1. Hf₂TiCrN₄ (#10), -1.5% biaxial strain in the (100) plane: PBE net magnetic moment μ 0.14 μB/atom
2. SnGeSi2O8 (P2/m), +1% uniaxial strain along [010]: rigid-ion Morse (force field) mean atomic volume 9.5 A^3/atom
3. Ruddlesden-Popper Sr₂TiO₄, +2% biaxial strain in the (110) plane: rigid-ion Morse (force field) mean atomic volume 14.3 A^3/atom; vs experiment: unstrained Sr2TiO4 (I4/mmm): volume = 13.58 Å³/atom (diffraction)
4. YTaO4 (P-4m2): WC (remark: doubtful: it includes the strain energy of another functional's geometry) E_f -3.35 eV/atom; vs experiment: YTaO4 (M' monoclinic, P2/c): formation enthalpy = -2067 kJ/mol (powder, 298 K, oxide melt solution calorimetry with literature oxide enthalpies)
5. ordered Sc₀.₇₅Al₀.₂₅N (#65): PBE mean atomic volume 10.8 A^3/atom
6. SiO₂ (#70), +3.6% uniaxial strain along [001], other dimensions held: PBEsol electron band mass 0.51 mₑ; vs experiment: SiO2 (amorphous): electron mass = 0.5 m_e (film, tunnelling effective mass, thermally grown thin oxide, Fowler-Nordheim tunnelling)
7. PbRu₂SnO₆ (#123), at 8 GPa: LDA relative volume change -3.295 %
8. Ag₂AuSn (#156), at 8 GPa: PET-OMat-S (machine-learned potential) mean atomic volume 18.4 A^3/atom
9. InSi₂TaO₈ (#119): revTPSS hole eff. mass (directional harmonic avg.) 2.453 mₑ
10. Mo2SSe2Te (Pm), -3% uniaxial strain along [010]: HSE06@PBE theoretical E_g (direct) 1.335 eV
11. CaCoNiAs₂ (#119), +2% biaxial strain in the (110) plane: PBEsol mean atomic volume 16.2 A^3/atom
12. Cs₂SnI₆ double perovskite, +1% uniaxial strain along [001]: PET-OMAD-S+D3(BJ) (machine-learned potential) (remark: without LO-TO splitting) ω_max(Γ) 167 cm⁻¹
13. BaAl₂HfO₆ (#44): r2SCAN hole eff. mass (directional harmonic avg.) 1.237 mₑ
14. hexagonal La2O3 (P-3m1), -0.75% biaxial strain in the (10-10) plane: PBEsol (remark: doubtful) hole eff. mass (directional harmonic avg.) 1.445 mₑ
15. CaMgTa2N4 (I-4m2), -0.75% biaxial strain in the (001) plane: PBE a-axis lattice constant 4.409 Å, length of lattice vector c 9.103 Å, mass density 9.054 g/cm3, average nearest-neighbor distance 2.199 Å, shortest bond length from Mg to its first coordination sphere 2.206 Å, longest Mg–neighbour distance in the first coordination sphere 2.320 Å
16. HfTi₂V₂N₅ (#166), +0.8% uniaxial strain along [0001]: GFN1-xTB (tight binding) (remark: doubtful: it relaxed to a cell whose proportions differ from the given one's by over 8%) mean atomic volume 8.7 A^3/atom